First-principles data

PO2 (Im-3, No. 204) by r²SCAN+D3(BJ) → V/N 14.3 Å3/atom
InAl5As3P3 (P3m1) by r2SCAN meta-GGA → V/N 22.5 Å3/atom
NbTiSc2Ge2 (P-4m2, No. 115) by DFT (PBEsol) → V/N 18.2 Å3/atom
FeRhZr4 (I422, No. 97) by DFT (PBEsol) → V/N 18.8 Å3/atom
C18H15BrF3NO (P1, No. 1) by r²SCAN+D3(BJ) → V/N 10.2 Å3/atom [lab value: volume = 10.73 Å³/atom (233 K, diffraction)]
HfSnSi4CGe5 (R3) by DFT (PBEsol) → V/N 19.5 Å3/atom
Ru3Cr (Pm-3m, No. 221), uniaxial [001] strain of +1.6% by BEEF-vdW → V/N 13.5 Å3/atom
Co4EuP3 (P4/mmm, No. 123) by SevenNet-0 (machine-learned potential) → V/N 14.3 Å3/atom
AlCl3 (P21/c, No. 14), under an applied pressure of 8 GPa by rev-vdW-DF2 → V/N 18.7 Å3/atom [lab value: AlCl3 (C2/m) at ambient pressure: volume = 22.09 Å³/atom (diffraction)]
ZnPd3Sr2Ge4 (P-4m2, No. 115) by HSE06 hybrid DFT → V/N 19.9 Å3/atom
Al3SbO7 (R3m, No. 160) by MACE-MPA-0 (machine-learned potential) → V/N 11.7 Å3/atom
Ga3In5Te4Se4 (P3m1, No. 156), (0001) biaxial strain, ε = -0.5% by rev-vdW-DF2 → V/N 30.8 Å3/atom
NiTiC2 (P4/nmm, No. 129) by PET-OMat-S (machine-learned potential) → V/N 9.4 Å3/atom
In6NiCuPd4 (I4/mmm, No. 139) by r²SCAN+rVV10 → V/N 16.7 Å3/atom
AlCoBa2 (R3m, No. 160) by SOGGA → V/N 33.3 Å3/atom
TaHf2Cu6As6 (P-31m, No. 162), (11-20) biaxial strain, ε = +3% by optPBE-vdW → V/N 17.9 Å3/atom
SnSSe (P63mc), +3% biaxial strain in the (0001) plane by PET-OMat-S+D3(BJ) (machine-learned potential) → V/N 24.7 Å3/atom
SOBr2 (P21/c, No. 14), under an applied pressure of 1 GPa by PET-OMat-S+D3(BJ) (machine-learned potential) → V/N 24.1 Å3/atom
Pd6RhMn (Fmmm, No. 69) by DFT (PBEsol) → V/N 14.3 Å3/atom
Ga2NP (Pmn21, No. 31) by sX-LDA → V/N 15.1 Å3/atom
CuFeCa2O4 (Cmmm, No. 65) by DFT (PBEsol) → V/N 11.6 Å3/atom
CaPb4Te5 (R-3m, No. 166) by DFT (PBEsol) → V/N 33.1 Å3/atom
InGa2TeSe2 (P3m1), at 1 GPa by rev-vdW-DF2 → V/N 27.4 Å3/atom
GaZnAg2Y4 (R-3m, No. 166) by HSEsol → V/N 23.0 Å3/atom